DFT results

tungsten molybdenum selenide WMo3Se8 (P-6m2)
functional: rev-vdW-DF2
heat of formation: -0.65 eV atom⁻¹

Zr-Cu compound ZrCu (P-6m2)
functional: LDA
heat of formation: 0.20 eV atom⁻¹

lanthanum arsenide LaAs (P6_3/mmc), initially NiAs-type
functional: r²SCAN
heat of formation: -1.64 eV atom⁻¹
experimental value: LaAs (NaCl structure, Fm-3m): formation enthalpy -73 kcal/mol, or -1.58 eV/atom

NbTaCSi (P4/mmm)
functional: MS2
remark: doubtful: it includes the strain energy of another functional's geometry
heat of formation: 0.17 eV atom⁻¹

Cd8S3Se5 (P2/m)
functional: LDA
heat of formation: -0.55 eV atom⁻¹

As2In3Sb (I-4m2)
functional: PET-MAD-S 1.6 (machine-learned potential)
heat of formation: -0.31 eV atom⁻¹

scandium gallium antimonide ScGaSb2 (P3m1)
functional: PBEsol
heat of formation: -0.18 eV atom⁻¹

HfZrN (Pmn21)
functional: PBEsol
heat of formation: -1.41 eV atom⁻¹

C3Si2Ta3Ti2 (R3m)
functional: PBEsol
heat of formation: -0.65 eV atom⁻¹

lithium tantalum niobium oxide Li2TaNbO6 (R3), R3-type order, 77% pairs of dissimilar atoms
functional: PBE
remark: doubtful: it includes the strain energy of another functional's geometry
heat of formation: -2.58 eV atom⁻¹

BrHg2P (R-3m)
functional: r²SCAN
heat of formation: -0.04 eV atom⁻¹

sodium barium tin oxide Na2BaSnO4 (P-6m2)
functional: PBE+D3(BJ)
remark: doubtful: it includes the strain energy of another functional's geometry
heat of formation: -1.78 eV atom⁻¹

Al2B2N3P (Amm2)
functional: MACE-MPA-0 (machine-learned potential)
heat of formation: -0.53 eV atom⁻¹

rock salt CTa (Fm-3m)
functional: WC
heat of formation: -0.69 eV atom⁻¹
experimental value: formation enthalpy -146.5 kJ/mol (298 K)

Ti-Cu-Pt-Al compound TiCuPtAl (P4mm)
functional: SevenNet-l3i5 (machine-learned potential)
heat of formation: -0.60 eV atom⁻¹

Ge5S3Te2 (I4/mmm)
functional: LDA
heat of formation: -0.17 eV atom⁻¹

Ti-Ag compound TiAg (Pm-3m)
functional: PW91
heat of formation: 0.11 eV atom⁻¹
experimental value: TiAg (P4/nmm): formation enthalpy -3.199 kJ/mol (powder, direct synthesis calorimetry)

strontium hafnium titanium oxide Sr2HfTiO6 (Amm2)
functional: r²SCAN
remark: doubtful: it includes the strain energy of another functional's geometry
heat of formation: -3.59 eV atom⁻¹

sodium manganese fluoride NaMnF3 (Pm-3m)
functional: PBEsol
heat of formation: -2.45 eV atom⁻¹

platinum tungsten selenide PtWSe4 (P2/m)
functional: PET-OMat-S (machine-learned potential)
remark: doubtful: it includes the strain energy of another functional's geometry
heat of formation: -0.20 eV atom⁻¹

Hg3Bi (Fm-3m)
functional: PET-OMat-S (machine-learned potential)
heat of formation: 0.13 eV atom⁻¹

tin germanide Sn5Ge3 (P-43m)
functional: PET-OMat-S (machine-learned potential)
heat of formation: 0.04 eV atom⁻¹

HfTiN (Pmn21)
functional: PBE
remark: doubtful: it includes the strain energy of another functional's geometry
heat of formation: -1.24 eV atom⁻¹

S5Se3Zn8 (P3m1)
functional: WC
heat of formation: -0.78 eV atom⁻¹